- MnBi2Te4, freestanding sheet: HSE06 conduction band minimum below the vacuum level 3.96 eV
- trigonal Hf3Se2Te4 in P3m1: PBE+D3(BJ) mean atomic volume 27.2 A^3/atom
- rhombohedral InGaAl2O6 in R3: LDA orientationally averaged effective hole mass (harmonic average) 1.800 m_0
- tetragonal W6RhPt in P4/mmm: BLYP DOS near EF (about ±0.2 eV) 0.962 states/eV per atom
- monoclinic Ga3PAs2 in Cc: r²SCAN energy difference ΔE with respect to the Cm ordered configuration -2.574 meV per atom
- CuAu-ordered Ga0.5Al0.5N, uniaxial strain ε = +3% along [001]: HSE06@PBE theoretical band gap Eg 3.80 eV
- rhombohedral Sc2BiAlO6 in R3: PBE orientationally averaged effective hole mass (harmonic average) 2.715 m_0
- spinel Sc2ZnO4: rigid-ion Morse (force field) (remark: without LO-TO splitting) highest Γ-point phonon frequency 742 cm⁻¹
- rhombohedral Li2Mn3GaO8 in R-3m, P = 4 GPa: r²SCAN unit-cell edge length a 5.655 Å, unit-cell parameter c 14.22 Å, density 4.763 g cm⁻³, average nearest-neighbor distance ⟨dNN⟩ 1.904 Å, min. Ga–1NN distance 1.969 Å, first-shell Ga bond distance (max.) 1.969 Å
- orthorhombic Zn6SiGeO2 in Imm2: LDA DOS near EF (about ±0.2 eV) 0.222 states/eV per atom
- Heusler TmAu2In in Fm-3m: r²SCAN total magnetic moment per atom 0.40 μB per atom
- tetragonal SrCaHfIrO6 in I-4: PBEsol mean atomic volume 12.4 A^3/atom
- alpha-quartz germania, biaxially strained by +2.4% in the (0001) plane, cell otherwise fixed: PBE static εr 6.3; vs measured: unstrained GeO2 (P42/mnm): static permittivity 14.5 (single crystal, in the basal plane, infrared reflectance)
- Ca4Mn9O17 in C2: PBE+U total magnetic moment per atom 1.23 μB per atom
- cubic LuSmIn2 in Fm-3m: PBE (remark: not the ground state) ΔEf -0.43 eV/atom
- rhombohedral BaPb2C2O6F2 in R-3m, biaxially strained by -2.25% in the (10-10) plane, cell otherwise fixed: rev-vdW-DF2 average nearest-neighbor distance ⟨dNN⟩ 1.707 Å, min. C–1NN distance 1.295 Å, first-shell C bond distance (max.) 1.299 Å
- Mg2CdZn2Te5 in Imm2, -1.5% biaxial strain in the (010) plane: PET-MAD-S 1.6+D3(BJ) (machine-learned potential) mean atomic volume 30.6 A^3/atom
- rhombohedral Mn2Co4GeSb in R-3m: LDA mean atomic volume 11.8 A^3/atom
- monoclinic Co3PdGeSi3 in Pm: PBEsol theoretical band gap Eg 0.00 eV
- tetragonal Cs2NaBiI6 in P4/mmm, ordering with P4/mmm symmetry, 67% of pairs unlike: PET-OMat-S (machine-learned potential) mean atomic volume 49.6 A^3/atom
- trigonal InY2AlN4 in P3m1, under biaxial strain of -0.5% in the (0001) plane: PBEsol strain perpendicular to the (0001) plane 0.668 %
- WSeTe in Amm2: PBE (remark: doubtful: it includes the strain energy of another functional's geometry) energy difference ΔE with respect to the Pnnm ordered configuration 18.31 meV per atom
- monoclinic In3Ga3As5Sb in Cm: PET-MAD-S 1.6 (machine-learned potential) (remark: without LO-TO splitting) highest Γ-point phonon frequency 250 cm⁻¹
- trigonal zirconium ditelluride in P-3m1, under biaxial strain of +3% in the (0001) plane: LDA lowest zone-center optical phonon frequency (negative if imaginary) 103.6 cm⁻¹
- cubic selenium in Pm-3m: PBE+D3(BJ) DOS near EF (about ±0.2 eV) 0.479 states/eV per atom, Fermi velocity averaged over the Fermi surface 16.35 10⁵ m/s, ΔE relative to P3121 105.0 meV per atom
- cubic niobium monocarbide in F-43m, uniaxial strain ε = +1.5% along [111]: LDA theoretical band gap Eg 0.00 eV; vs measured: unstrained NbC (phase not stated): band gap 0 eV (a metal, no gap)
- tetragonal ordered NaCl0.8Br0.2 in I4/mmm: PET-OMat-S (machine-learned potential) Voigt–Reuss–Hill shear modulus 13.42 GPa, modulus of elasticity (Hill average) 33.37 GPa, elastic stiffness c11 38.51 GPa, elastic stiffness c12 14.91 GPa, elastic stiffness c13 10.97 GPa, elastic stiffness c33 43.93 GPa
- cubic Mo3Te in Fm-3m: PET-OMat-S (machine-learned potential) lowest zone-center optical phonon frequency (negative if imaginary) -72.76 cm⁻¹
- trigonal InAlBN3 in P3m1: PET-OMAD-S (machine-learned potential) mean atomic volume 10.5 A^3/atom
- trigonal ordered Si0.5Ge0.5 in P3m1: r²SCAN elastic stiffness c33 205.6 GPa, elastic stiffness c44 49.72 GPa, Poisson's ratio (Hill) 0.203, theoretical Vickers hardness (Hv, empirical model) 9.499 GPa, longitudinal wave speed cL in a polycrystal 6.560 km/s, polycrystalline transverse sound velocity 4.006 km/s
- orthorhombic TiW in Cmmm, biaxially strained by +2% in the (001) plane, cell otherwise fixed: PET-OMat-S (machine-learned potential) strain energy per atom 16.39 meV per atom, half-trace of the in-plane stress tensor (compression negative) 7.853 GPa
- orthorhombic Ta2S5 in Pmmn: PBEsol (remark: doubtful) unit-cell parameter c 5.601 Å